DFT results

C3H9Br2IS in C2/c by r²SCAN => calculated minimum direct band gap 2.602 eV
KAgHgS2 in C2/m, -1.5% equibiaxial strain in (010) by evGW@r2SCAN => calculated minimum direct band gap 1.210 eV
MgPb3Se2Te2 in Cmmm by GGA-PBEsol => calculated minimum direct band gap 0.192 eV
InGa3P4 in P3m1, -3% biaxial strain in the (10-10) plane, other dimensions held by HSEsol => calculated minimum direct band gap 1.511 eV
C10H7Sb3 in P-1, at 1.5 GPa by vdW-DF3-opt1 => calculated minimum direct band gap 0.458 eV
β-CuCNS in P63mc by WC => calculated minimum direct band gap 2.258 eV [measured: CuCNS (rhombohedral beta-CuCNS, R3m): smallest direct gap 3.84 eV (film, UV-vis absorption)]
Ni2In-type SrF2 in P63/mmc by HSE => calculated minimum direct band gap 8.143 eV, median optical transition energy 16.86 eV
GeS2 in P42/nmc by TASK => calculated minimum direct band gap 2.536 eV
Lu2Si2O7 in C2/m, pressurized to 3 GPa by mBJ => calculated minimum direct band gap 7.364 eV [measured: Lu2Si2O7 (C2/m) at ambient pressure: optical gap 7.15 eV (10 K, exciton peak in synchrotron VUV luminescence excitation)]
n-butane (C4H10), -3.6% biaxial (001) strain at constant perpendicular cell length by SCAN0 => calculated minimum direct band gap 9.646 eV
C13H16Ru in P-1, at 8 GPa by r2SCAN+rVV10 => calculated minimum direct band gap 3.403 eV
CsKO8BrCl in R3m by GW (G0W0@PBEsol) => calculated minimum direct band gap 7.771 eV, median optical transition energy 16.27 eV
B5AlN4P2 in R3, -1% equibiaxial strain in (0001) by HSE => calculated minimum direct band gap 3.590 eV, reciprocal of the direction-averaged inverse hole effective mass 0.727 mₑ, total energy per atom referenced to zero strain 4.025 meV per atom, avg. in-plane stress (+ = tension) -7.208 GPa
Rb3K2LiSb2 in R-3m by r²SCAN => calculated minimum direct band gap 1.289 eV
titanite-type CaSi2O5 in C2/c by M06 => calculated minimum direct band gap 8.051 eV
MgZnO2 in Pm by LDA => calculated minimum direct band gap 1.804 eV [measured: MgZnO2 (alloy, P63mc): band gap 4.5 eV (film)]
CS14 in R-3m, +3% biaxial strain in the (0001) plane, other dimensions held by LDA => calculated minimum direct band gap 2.628 eV
Ag2CdZn3Ga2S8 in P1, at 4 GPa by HSE => calculated minimum direct band gap 2.850 eV
Ca5MgTe5S in Cm, +0.75% biaxial strain in the (100) plane by r²SCAN => calculated minimum direct band gap 2.512 eV
Yb2H3Br in P-3m1 by EV93 (remark: 4f levels left out) => calculated minimum direct band gap 3.128 eV
Bi2Si3O9 in P63/m, uniaxially strained by +2.4% along [1-100] by r²SCAN => calculated minimum direct band gap 4.235 eV
C15H10O2 in P-1, pressurized to 0.5 GPa by BEEF-vdW (remark: doubtful: the cell isn't fully relaxed) => calculated minimum direct band gap 1.867 eV
CaSO in Imm2 by HSE => calculated minimum direct band gap 3.234 eV
Cs2InSb in P21/m, uniaxially strained by -0.5% along [010] by HSE => calculated minimum direct band gap 0.805 eV, reciprocal of the direction-averaged inverse hole effective mass 1.248 mₑ, total energy per atom referenced to zero strain 0.107 meV per atom, longitudinal stress in uniaxial tension (+) or compression (−) -0.140 GPa